{"compound": "Ho1 O6 Os1 Sr2", "space_group": "I4/m", "system": "(121) surface plane", "method": "r2SCAN", "remark": "may be polar", "surface energy [J/m2]": 1.50}
{"compound": "Al3 C1 N3 Si1", "space_group": "Cmc21", "method": "r2SCAN", "shear modulus [GPa]": 144, "Young's modulus [GPa]": 352}
{"compound": "LiMg3Zr4N8", "space_group": "P-4m2", "system": "(001) surface, slab: large", "method": "r2SCAN", "adsorption energy of F by r2SCAN [eV]": -0.26}
{"compound": "ordered Sn0.1Ge0.4Si0.5", "space_group": "I-4", "system": "(110) surface plane", "method": "r2SCAN", "surface energy [J/m2]": 1.22}
{"compound": "Ag2 Cs1 Cu1 Na2 Sb2", "space_group": "C2/m", "method": "HSE06", "calculated least direct gap [eV]": 1.00, "calculated band gap with spin-orbit coupling [eV]": 0.83}
{"compound": "Ag2 Hg1 O4 Si1", "space_group": "Fmm2", "system": "(010) surface plane", "method": "r2SCAN", "surface energy [J/m2]": 0.44}
{"compound": "Mn1 N2 Ti1", "space_group": "P2/c", "method": "r2SCAN", "density [g/cm³]": 5.42, "energy above competing phases [meV/atom]": 70, "cohesive energy [eV/atom]": 5.57, "states at Fermi level [per eV per atom]": 0.05}
{"compound": "Nd5Er9Pt6", "space_group": "Cm", "method": "r2SCAN", "volume [Å³/atom]": 26.9}
{"compound": "Ca1 O7 Sc2 Te1", "space_group": "Cmcm", "method": "HSE06", "calculated band gap [eV]": 3.91}
{"compound": "Bi2 Cs1 O6 Rb2 Sc1", "space_group": "P-3m1", "method": "r2SCAN", "net magnetic moment [μB/atom]": 0.00}
{"compound": "Ag1 Cu2 S2 Ta1 Te2", "space_group": "Cmm2", "system": "H in an interstitial position", "method": "r2SCAN, against HSE06's band edges", "defect's donor level, below the conduction-band bottom [eV]": 1.20, "defect's acceptor level, above the valence-band top [eV]": 0.97, "defect's deepest level, from the nearer band edge [eV]": 0.91, "formation energy of interstitial H⁺ at the valence-band top [eV]": 1.32}
{"compound": "rosiaite (PbSb2O6)", "method": "HSE06 with spin-orbit coupling where it matters, over all directions", "mean electron effective mass [m_e]": 0.41}
{"compound": "NaNpO3", "space_group": "Pnma", "system": "face: (1 0 1)", "method": "r2SCAN", "flatness of the equilibrium shape": 1.02, "elongation of the equilibrium shape": 1}
{"compound": "Sr4GeSi3O8(OH)8", "space_group": "C2", "method": "r2SCAN", "formation energy [eV/atom]": -2.32}
{"compound": "LuAP (LuAlO3)", "method": "PBEsol", "shear modulus [GPa]": 121, "Young's modulus [GPa]": 304}
{"compound": "CoSn-type RhPb", "system": "(10-10) surface plane", "method": "r2SCAN+rVV10", "surface energy [J/m2]": 1.29}
{"compound": "Mg4 Po1 Se3", "space_group": "Pmn21", "method": "HSE06", "calculated least direct gap [eV]": 2.96}
{"compound": "A15 Mo3Os", "system": "(310) surface plane", "method": "r2SCAN", "work function [eV]": 4.43}
{"compound": "Ni1 Pd3 Si4", "space_group": "P21/m", "system": "isolated As solute atom", "method": "r2SCAN", "heat of solution of As [eV]": 0.61, "heat of solution of As at saturation [eV]": 0.85, "change of volume by one atom of As [Å³]": 3.5, "excess of the heat at saturation over that from the element [eV]": 0.25}
{"compound": "PdCrO4", "space_group": "Cmmm", "method": "r2SCAN", "largest atomic moment [μB]": 1.56, "magnetisation [T]": 0.00, "lead of parallel spins over the best other order [meV per magnetic atom]": -21}
{"compound": "ordered PbW0.5Mo0.5O4", "space_group": "I-4", "system": "(101) surface plane", "method": "r2SCAN+rVV10", "surface energy [J/m2]": 0.49}
{"compound": "As3 Ga7 O18", "space_group": "P-1", "method": "r2SCAN", "shear modulus [GPa]": 80, "Young's modulus [GPa]": 205}
{"compound": "Ag2 Au1 Sn1", "space_group": "Pmmn", "method": "PBEsol", "formation energy [eV/atom]": -0.09}
{"compound": "calcite-type ScBO3", "space_group": "R-3c", "method": "r2SCAN", "density [g/cm³]": 3.44, "energy above competing phases [meV/atom]": -18, "cohesive energy [eV/atom]": 7.02, "observed": "density = 3.45 g/cm³ (calcite type)"}
{"compound": "LiCr4N5", "space_group": "I4/m", "method": "r2SCAN", "shear modulus [GPa]": 167, "Young's modulus [GPa]": 406}
{"compound": "Ba2 C12 K3 La3 Pt4 Zn4", "space_group": "P-3m1", "method": "r2SCAN+rVV10", "net magnetic moment [μB/atom]": 0.00}
{"compound": "Ag1 Cs7 I8 O48 Sn8", "space_group": "P3", "method": "r2SCANh", "net magnetic moment [μB/atom]": 0.00}
{"compound": "Ag15 Ir15 Pd2 S32", "space_group": "R-3m", "method": "r2SCANh", "net magnetic moment [μB/atom]": 0.00}
{"compound": "B2 Hf1 Ni1", "space_group": "Cmcm", "system": "compare: mixture", "method": "PBEsol against the same mixture relaxed again", "energy in PBEsol above the mixture of its competing phases [meV per atom]": 49}
{"compound": "chalcopyrite LiGaSe2", "method": "r2SCAN+rVV10", "volume [Å³/atom]": 23.0, "observed": "LiGaSe2 (Pna21): volume = 22.98 Å³/atom (diffraction)"}
{"compound": "HfNb11N20", "space_group": "Pm", "method": "r2SCAN", "density [g/cm³]": 5.93, "energy above competing phases [meV/atom]": 39, "cohesive energy [eV/atom]": 6.48, "states at Fermi level [per eV per atom]": 0.23}
{"compound": "Mo3 O1 Te3", "space_group": "R-3", "method": "r2SCAN", "volume [Å³/atom]": 24.3}